Computed values

[r²SCAN] monoclinic MoYN₃ (P2₁/m): V/N = 15 Å^3/atom
[GGA-PBEsol] alpha-uranium tetrafluoride oxide: lattice parameter along the a axis = 13.33 angstrom, lattice constant c = 5.794 angstrom; vs experiment: a = 13.095, c = 5.658 Å (diffraction)
[r²SCAN] triclinic ordered In₀.₅Ga₀.₅P (P1): lattice parameter along the a axis = 4.002 angstrom, length of lattice vector b = 6.939 angstrom, lattice constant c = 6.979 angstrom
[HSE] orthorhombic Al₃CuAgPt (Pmm2), neutral antisite aluminum on the copper sublattice (Al_Cu), 24-atom cell, chemical potentials of the pure elements (remark: doubtful: it includes the strain energy of another functional's geometry): E_f = 0.2 eV
[HSE] ScHf2ZrN4 (P2/m), neutral Hf-on-Sc antisite, 32-atom cell, from the pure elements (remark: doubtful: it includes the strain energy of another functional's geometry): E_f = 0.9 eV
[HSE] Co2Al3Si (Fd-3m): DOS near EF (about ±0.4 eV) = 0.246 states/eV per atom, Voigt–Reuss–Hill shear modulus = 108.9 GPa, Young's modulus (Voigt–Reuss–Hill average) = 268.8 GPa, C11 = 319.9 GPa, C12 = 93.18 GPa, C44 = 106.0 GPa
[r²SCAN] Pt13Ni3 (Amm2), neutral Pt vacancy (site 6 of 7), 32-atom cell: DOS near EF (about ±0.4 eV) = 1.068 states/eV per atom, spin polarisation in the vicinity of the Fermi level = -27.52 %, total magnetic moment per cell = 14.81 Bohr magnetons, largest single-site spin moment (m_max) = 1.185 Bohr magnetons
[r²SCAN] monoclinic InAlZn₂La₂ (Cm): V/N = 24 Å^3/atom
[HISS] trigonal NiMn₂O₈ (P3̄), atomically thin sheet, 1L: magnetic moment per atom = 0.2 μ_B/atom
[r2SCAN+rVV10] monoclinic calcium fluorotitanate (C2/m), yttrium replacing calcium (Y_Ca), 1 in every 4 substituted: substitution energy E_sub = -0.6 eV
[r²SCAN] tetragonal SnLaMg₂Ge (I4mm): bulk modulus B = 58 GPa
[WC] monoclinic BiAu₂Pt₂Ba₂AsSb₂ (Pm): DOS near EF (about ±0.4 eV) = 0.344 states/eV per atom